formula; symmetry; system; measured; method; computed smallest direct gap [eV]
tetragonal scheelite BiVO4; I41/a; -1% uniaxial strain along [001]; -; GW (G₀W₀@r2SCAN); 3.503
α-V2O5; Pmmn; -0.5% biaxial strain in the (001) plane; unstrained V2O5 (Pmmn): smallest direct gap = 2.3 eV (powder, diffuse reflectance); PBE0; 4.550